First-principles data

Within r2SCAN meta-GGA, Na3InP2 in P21/c is found to have an atomic volume of 21.9 Å^3/atom. Experimentally, it has a volume of 22.15 Å³/atom (diffraction). La8SnGe5 in I-4 was studied in r2SCAN meta-GGA, where its Sn 5p orbital occupancy per atom equals 3.0, its centroid of the occupied Sn 5p PDOS (E_F = 0) equals -1.44 eV, its Ge 4s orbital occupancy per atom equals 1.4, its centroid of the occupied Ge 4s PDOS (E_F = 0) equals -7.64 eV, its Ge 4p orbital occupancy per atom equals 3.0 and its centroid of the occupied Ge 4p PDOS (E_F = 0) equals -1.45 eV.